Benchmark for C4H9N4Sb (P-1)

Volume. Calculations give 10.24 Å³/atom with r2SCAN+rVV10. Experiment gives 10.90 Å³/atom (213 K, diffraction).